When SrLi2SiO4 (I-42m) is calculated with TASK, the calculated E_g is 7.77 eV. We ran PBE against the same mixture on Ir2Si (Pnma) (compare: mixture) and found that its energy above the competing phase assemblage with the Perdew-Burke-Ernzerhof functional is 50 meV per atom. We ran DFT (PBE) on MnP-type VS and found that its shear modulus μ is 81 GPa and its Young's modulus is 206 GPa. When ZnCoGe2 (P4_2/mnm) is calculated with r2SCAN meta-GGA, the highest magnetic moment on any atom is 0.92 Bohr magnetons, the magnetization is 0.18 T, the spin polarization ratio at the Fermi energy (absolute value) is 32 % and the energy advantage of parallel spin alignment over the best alternative arrangement is 37 meV per magnetic atom. We ran r2SCAN meta-GGA on Sc3SbTe3 (P2_1/m) and found that its net spin moment is 0.00 μB/atom. When Fe3Sb (P6_3/mmc) is calculated with r2SCAN meta-GGA, the net spin moment is 2.04 μB/atom. We ran DFT (PBE) on Ir7Hf4Si6 (Im-3m) (non-spin-polarized) and found that its cell volume per atom is 15.5 Å³ per atom. We ran r2SCAN meta-GGA on CuNiCo3Y (P-6m2) and found that its formation energy per atom is -0.11 eV per atom. When wurtzite-stannite CdCu2SiS4 is calculated with DFT (PBE), the net spin moment is 0.00 μB/atom. When YHg (Pm-3m) is calculated with r2SCAN meta-GGA, the cell volume per atom is 25.4 Å³ per atom. In experiments on it, the volume is 24.96 Å³/atom (diffraction). We ran r2SCAN meta-GGA on NaGaH4 (Cmcm) and found that its net spin moment is 0.00 μB/atom. When RhCr3Cd2Te8 (C2/c) (transition: Curie) is calculated with r2SCAN fit to orders, the θ_CW (fit to energies of magnetic configurations) is 205 K.